Calculated properties

crystal	symmetry	system	experiment	functional	remark	result
L10-ordered GaMn	-	-	-	DFT-r2SCAN	-	mean atomic volume 14.1 Å^3/atom
Hf2Pb2Ge11O30	P-31m, trigonal	-	-	r²SCAN+rVV10	-	calculated Eg 1.50 eV
V2NiF12	R-3, rhombohedral	-	-	optB86b-vdW	-	calculated direct gap Eg^dir 1.05 eV
AlCo2Ho2	Immm, orthorhombic	-	-	DFT-r2SCAN	-	heat of formation -0.32 eV per atom
Be2Pd3Ac	P6/mmm, hexagonal	-	-	DFT-r2SCAN	-	density ρ 9.63 g/cm³; energy above the convex hull of competing phases -7 meV per atom; atomization energy per atom 4.57 eV per atom; DOS(EF) 0.33 per eV per atom
ThPtSn	F-43m	(100) surface	-	DFT-r2SCAN	may be polar	surface energy σ 1.36 J/m2
Ga6CdMg16PbAg8S32	P1, triclinic	-	-	r²SCANh	-	calculated Eg 1.74 eV
CdAc2O4	Pbca, orthorhombic	-	-	DFT-r2SCAN	-	heat of formation -2.87 eV per atom
Pr7SBr12	R-3, rhombohedral	-	-	r²SCAN+rVV10	4f levels left out	calculated Eg 0.00 eV
alpha-PbO2-type GeO2	Pbcn, orthorhombic	-	GeO2 (rutile, P42/mnm): optical gap 5.35 eV (direct-allowed transition), band gap 4.68 eV (10 K, optical absorption)	DFT-HSE06	-	calculated direct gap Eg^dir 3.89 eV; calculated fundamental gap including spin–orbit effects 3.89 eV
Bi2Se2S	P-3c1, trigonal	(0001) face	-	r²SCAN+rVV10	-	VBM depth below vacuum 6.03 eV
SnPb3Al2Zr8MgN4	P3m1, trigonal	He_i	-	DFT-r2SCAN	-	binding energy of an extra helium atom to the host lattice -0.69 eV; volume occupied by a single inserted He atom 24.3 Å^3; total magnetic moment of the cell with one extra He atom relative to the pristine cell 0.00 μB
Co4La3Si2B2Br	I-4m2, tetragonal	-	-	DFT-PBEsol	-	heat of formation -0.76 eV per atom
TaNbSi4	F222	-	-	r²SCAN+rVV10	-	density ρ 7.36 g/cm³; energy above the convex hull of competing phases 30 meV per atom; atomization energy per atom 6.22 eV per atom; DOS(EF) 0.25 per eV per atom
Ba2P2Se6	P21/c	-	volume 28.68 Å³/atom (diffraction)	DFT-r2SCAN	-	mean atomic volume 29.6 Å^3/atom
Ru2FeSn	Fm-3m	-	ordered moment 3.16 μB (for Fe, 15 K, neutron powder diffraction), saturation moment per atom 0.825 μB (Heusler, 77 K, in a field of 7 kOe)	DFT-r2SCAN	-	site magnetic moment (max.) 3.35 μB; spontaneous magnetization 0.86 T; abs(P(EF)) 8 %